DFT results

| formula | symmetry | system | functional | remark | result | experimental value |
|---|---|---|---|---|---|---|
| α-yttrium sulfofluoride | - | - | DFT-r2SCAN | - | ΔEf -3.35 eV/atom | - |
| NiLa2O4 | P42/ncm | - | r²SCAN+U | - | density 6.95 g/cm³; E_hull (compound itself excluded from the hull) 10 meV atom⁻¹ | NiLa2O4 (Fmmm): density 7.02 g/cm³ (powder, 298 K, from literature cell parameters, X-ray density) |
| Be3ZnTe4 | P-43m | - | DFT-r2SCAN | - | ΔEf -0.47 eV/atom | - |
| Mg8Hg7Zn16SnS32 | P-42m | - | r²SCANh | - | theoretical band-gap energy 1.39 eV | - |
| La2SiO4Se | Pbcm | - | DFT-r2SCAN | - | magnetic moment per atom 0.00 Bohr magnetons per atom | - |
| ZrHf5C4N2 | C2/m | - | DFT-r2SCAN | - | magnetic moment per atom 0.00 Bohr magnetons per atom | - |
| LiBiMgO4 | Imma | (101) surface | DFT-r2SCAN | may be polar | surface energy γ 1.00 J/m2 | - |
| Ge4TeSe3 | R3m | - | DFT-HSE06 | - | theoretical minimum direct energy gap 0.37 eV; theoretical energy gap including spin-orbit interaction 0.23 eV | - |
| rhombohedral Bi2Te3 | R-3m | scheme: MBD-FI, parts: layers | HSE06+TS | - | exfoliation energy per unit area (HSE06+TS-vdW) 15.6 meV Å⁻² | - |
| Mg2BaSb2 | P-3m1 | - | DFT-HSE06 | - | atomic volume 32.4 Å3/atom | volume 31.92 Å³/atom (diffraction) |
| iron monoxide (FeO) | C2/c | (10-1) surface | r²SCAN+U | - | adsorption energy E_ads of H2O on a surface metal or metalloid cation -0.49 eV; adsorption energy E_ads of CO on a surface metal or metalloid cation -0.41 eV; ΔΔE_ads(CO − H2O) at a metal/metalloid ion site 0.08 eV | - |
| VNb4O12 | P1 | - | r²SCAN+U (on a learned potential's structures, which DFT didn't relax again where its forces were small, with any size correction from that potential's own relaxations) | - | interstitial Cu migration barrier along the lowest-energy path 1.155 eV | - |
| In2BiAs | I-42d | (110) surface | r²SCAN+rVV10 | - | surface energy γ 0.53 J/m2 | - |
| CdAlAsSe | R3m | (11-20) surface | r²SCAN+rVV10 | - | electron affinity (semilocal DFT) 3.94 eV; semilocal ionization energy 5.71 eV | - |
| BaNiGe | Pnma | interstitial Be | DFT-r2SCAN | - | change in total cell magnetisation on addition of one beryllium atom 0.00 μ_B | - |
| CuBaSi | P63/mmc | - | DFT-r2SCAN | - | bulk elastic modulus 54 GPa | - |
| CuGe12Si16P3 | P1 | H in an interstitial position (H_i) | DFT-r2SCAN | may include the filling of a band | binding energy of an extra hydrogen atom to the host lattice -0.60 eV | - |
| Sc3SbSe2 | C2/c | - | DFT-PBEsol | - | bulk elastic modulus 82 GPa | - |
| Zn3HgTe4 | P-43m | - | r²SCAN+rVV10 | - | density 6.35 g/cm³; E_hull (compound itself excluded from the hull) 10 meV atom⁻¹; atomization energy per atom 2.41 eV/atom | - |
| HoBiSe3 | R3m | - | DFT-HSE06 | 4f levels left out | theoretical band-gap energy 1.58 eV | - |
| GaNi2S3 | Pnma | - | DFT-r2SCAN | - | magnetic moment per atom 0.00 Bohr magnetons per atom | - |
| CuRhHf4 | Cmmm | - | r²SCAN+rVV10 | - | bulk elastic modulus 148 GPa | - |
| Fe2Re3Si3 | P63/mcm | - | DFT-r2SCAN | - | mean formation energy of a set of vacancies 1.61 eV | - |
| AgInS2 | Pna21 | interstitial O | the study of a defect (r²SCAN, against HSE06's band edges, with one trapped carrier's self-interaction removed) | - | formation energy of the defect with the Fermi level at mid-gap, under growth conditions that favour it 1.77 eV; interstitial formation energy at mid-gap (elemental reference) -0.15 eV | - |
| CoHF3 | P21/c | - | r²SCAN+U | - | atomic volume 10.6 Å3/atom | - |
| Pt40Fe15Re | P1 | - | DFT-r2SCAN | - | theoretical band-gap energy 0.00 eV | - |
| Ga3PdNd | I-4m2 | - | DFT-r2SCAN | - | atomic volume 19.0 Å3/atom | - |
| Co4Fe3Si | I4/mmm | - | DFT-PBEsol | - | density 8.30 g/cm³; E_hull (compound itself excluded from the hull) 11 meV atom⁻¹; total DOS at the Fermi energy 0.74 per eV per atom | - |
| (110) Ga2BaB2O7 surface | Cmcm | - | band alignment in G0W0 (on r²SCAN's bands) | - | ionisation energy of the most stable surface (G₀W₀) 8.58 eV; one-shot GW electron affinity at the most stable facet 1.41 eV | - |
| (001) BiNdO2Cl2 surface | P4/nmm | slab: large | the study of adsorption in HSE06 (starting from r²SCAN+rVV10's structures) | - | E_ads of H2O (HSE06) -0.28 eV | - |
| ZnAg2Li2 | R-3m | - | r²SCAN+rVV10 | - | bulk elastic modulus 63 GPa | - |
| (010) monoclinic zinc metasilicate pyroxene surface | - | - | r²SCAN+rVV10 | - | ionization energy 7.42 eV | - |